First-principles data

We ran PBE on monoclinic Bi2Se3O10 (No. 15) and found that its unit-cell parameter a is 16.17 Å, its b-axis lattice constant is 7.882 Å, its unit-cell edge length c is 8.114 Å, its volumetric mass density is 5.636 g/cm^3, its ⟨d_NN⟩ is 1.787 Å and its lattice angle β of the conventional cell is 111.8 deg. When it is measured, b = 7.438 Å (single crystal, 173 K, single-crystal X-ray diffraction, on the paper's own axes).

When orthorhombic ZrHf2MoSi8 (No. 21) is calculated with PET-OMAD-S (machine-learned potential), the compression modulus is 144 GPa.

We ran PET-OMat-S+D3(BJ) (machine-learned potential) on orthorhombic ordered AlP0.8As0.2 (No. 44) and found that its compression modulus is 85 GPa.

When tetragonal ordered K0.5Li0.5HS (No. 115) (at 16 GPa) is calculated with GW (G0W0@LDA), the calculated smallest valence-to-conduction band gap at the same k-point is 3.461 eV.

We ran PW91 on rhombohedral BaTiO3 (-4.5% uniaxial strain along [0001]) and found that its volume per atom is 13 Å³/atom. When unstrained BaTiO3 (R3m) is measured, the volume is 12.83 Å³/atom (diffraction).

We ran PET-OMAD-S (machine-learned potential) on monoclinic ordered ZnS0.25Se0.5Te0.25 (No. 8) and found that its compression modulus is 61 GPa.

We ran SevenNet-0 (machine-learned potential) on tetragonal CaAgOF (No. 129) and found that its E_form is -1.9 eV/atom.

When cubic ordered PdIn1.25Ga0.75 (No. 215) is calculated with MACE-MPA-0 (machine-learned potential), the E_form is -0.4 eV/atom.

When B2 MgAg (No. 221) is calculated with AM05, the volume per atom is 18 Å³/atom. Experimentally, MgAg (Pm-3m) has a volume of 18.16 Å³/atom (diffraction).

When Fe4CoPd (Pm) is calculated with PET-OMat-S (machine-learned potential), the compression modulus is 170 GPa.

When orthorhombic ordered In0.5Al0.5As0.5Sb0.5 (No. 25) (+2.4% biaxial strain in the (001) plane, other dimensions held) is calculated with PBE (remark: without LO-TO splitting), the ω_max(Γ) is 300 1/cm.

We ran rSCAN on CoCu3 (Cmmm) and found that its calculated bandgap is 0.0 eV.

When a sheet of SnS is calculated with HSE06@PBE, the EA is 2.9 eV.

When trigonal ordered Mg0.5Cd0.5S0.5Se0.5 (No. 156) (-0.8% biaxial strain in the (10-10) plane) is calculated with r2SCAN, the calculated smallest valence-to-conduction band gap at the same k-point is 1.979 eV.

When ZrMo2N3 (P6322) (-2.4% biaxial strain in the (11-20) plane) is calculated with LDA, the density of electronic states g(E) within roughly 0.4 eV on either side of the Fermi level is 0.397 states/eV per atom and the mean in-plane stress σ_∥ (positive = tensile) is -15.33 GPa.

We ran MS2 on hexagonal GaS (No. 194) (started as NiAs type) (remark: doubtful: it includes the strain energy of another functional's geometry) and found that its relative energy vs. the P-6m2 polymorph is 308.6 meV per atom.

We ran SevenNet-0 (machine-learned potential) on Ag3Ni3Sn2 (P4mm) and found that its volume per atom is 16 Å³/atom.

We ran HSE06@PBE on tetragonal AgLaTa2O7 (No. 123) and found that its calculated bandgap is 3.3 eV.

We ran LDA on Cu (remark: doubtful) and found that its polycrystalline longitudinal sound velocity is 5.451 km/s, its v_t (polycrystal) is 2.598 km/s and its Debye temperature from elastic constants is 392.9 K. When it is measured, the longitudinal speed of sound is 4760 m/s, or 4.76 km/s (298 K, annealed), the transverse speed of sound is 2.27 km/s (approximate) and the Debye temperature is 343 K (calorimetric, low temperature).

When rhombohedral Ni4PtSi3 (No. 146) is calculated with r2SCAN, the calculated bandgap is 0.0 eV.

When α-NaS is calculated with r2SCAN, the calculated bandgap is 1.2 eV.

When monoclinic YScTa2O8 (No. 5) (+1.5% biaxial strain in the (001) plane) is calculated with MACE-MPA-0 (machine-learned potential), the volume per atom is 12 Å³/atom.

When trigonal ordered ZnS0.75Se0.25 (No. 156) (+1% uniaxial strain along [0001]) is calculated with Stillinger-Weber (force field), the volume per atom is 21 Å³/atom.

We ran PBE on Sr2MgGe2O7 melilite (-0.5% uniaxial strain along [001]) and found that its CBM effective mass is 0.40 m_e.

When tetragonal Li4BaN2 (No. 141) is calculated with PET-MAD-S 1.6 (machine-learned potential), the volume per atom is 15 Å³/atom.

We ran PET-OMAD-S (machine-learned potential) on zinc blende SnTe and found that its volume per atom is 44 Å³/atom. Experimentally, SnTe (Fm-3m) has a volume of 31.55 Å³/atom (diffraction).

When WRu (Fd-3m) is calculated with PBEsol, the volume per atom is 15 Å³/atom.

We ran vdW-DF-cx on monoclinic HfPtSe4 (No. 10) and found that its volume per atom is 23 Å³/atom.

We ran EAM (force field) on rhombohedral CoCu2Al (No. 160) and found that its isotropic shear modulus μ (Hill approximation) is 28.86 GPa, its E_VRH is 78.00 GPa, its single-crystal elastic constant C11 is 135.9 GPa, its single-crystal elastic constant C12 is 65.35 GPa, its single-crystal elastic constant C13 is 54.05 GPa and its single-crystal elastic constant C33 is 171.4 GPa.

We ran PBEsol on trigonal ordered Na0.5Li0.5Ti2O3 (No. 164) and found that its calculated bandgap is 0.0 eV.

When tetragonal PbTiO3 is calculated with PET-OMAD-S (machine-learned potential) (remark: doubtful: it relaxed to a cell whose proportions differ from the given one's by over 8%), the lowest zone-center optical phonon frequency (negative if imaginary) is 88.73 1/cm.

We ran PBE+D3(BJ) on trigonal ordered In0.75Ga0.25Se (No. 156) (-0.5% biaxial strain in the (11-20) plane) and found that its volume per atom is 28 Å³/atom.